Pt4NiCu3 (P4/mmm) by SevenNet-0 (machine-learned potential) -> Hill shear modulus 60.76 GPa, Young's modulus (Voigt–Reuss–Hill average) 166.0 GPa, second-order elastic constant C11 255.1 GPa, second-order elastic constant C12 193.1 GPa, second-order elastic constant C13 173.5 GPa, second-order elastic constant C33 273.7 GPa
CrPt (P4/mmm) by TM -> magnetization M 0.48 μ_B/atom
CaRhGeN (P4/nmm) by PBEsol -> average DOS within approximately ±0.4 eV of the Fermi level 0.246 states/eV per atom
MnCuCo4Sn2 (P4/mmm), (1+1) SL by r2SCAN (remark: doubtful: it relaxed to a cell whose proportions differ from the given one's by over 8%) -> B0 147 GPa
Ca3MgC (Pm-3m) by PET-MAD-S 1.6 (machine-learned potential) -> mean atomic volume 27.5 Å³ per atom
Ta2WTi (P4/mmm) by PBEsol -> mean atomic volume 16.8 Å³ per atom
Gd2VAsO8 (I-4m2), (1+1) SL by PET-OMat-S (machine-learned potential) -> mean atomic volume 14.1 Å³ per atom
Hf6MnInBi (P-6) by LDA (remark: doubtful: it includes the strain energy of another functional's geometry) -> enthalpy of formation -0.18 eV atom⁻¹
vanadium disilicide (I4/mmm) by r2SCAN -> enthalpy of formation -0.38 eV atom⁻¹; vs observed: VSi2 (P6422): formation enthalpy -112 kJ/mol (give or take 0.021, by high-temperature calorimetry)
ordered Ba0.5Sr0.5CuGe2 (C2/m), (2+2) SL by r2SCAN -> enthalpy of formation -0.44 eV atom⁻¹
ReMoS2SeTe (P3m1), (1+1) SL by LDA -> average DOS within approximately ±0.4 eV of the Fermi level 0.355 states/eV per atom
3R-tantalum disulfide (R3m) by LDA -> mean atomic volume 18.2 Å³ per atom; vs observed: TaS2 (Fmm2): volume 35.06 Å³/atom (diffraction)
Ta2CSeTe, 2D sheet by r2SCAN+D3(BJ) (remark: doubtful) -> E_vac − EF 5.08 eV
ordered V2Al0.5In0.5C (P-3m1), (2+2) SL by BEEF-vdW -> mean atomic volume 12.8 Å³ per atom
ordered Hf0.5Zr0.5Ge (P21/m), (4+4) SL by SevenNet-l3i5 (machine-learned potential) -> enthalpy of formation -0.73 eV atom⁻¹
LiLa2AuO2S2 (P-4m2) by PBEsol (remark: doubtful) -> electron effective mass m* 0.33 mₑ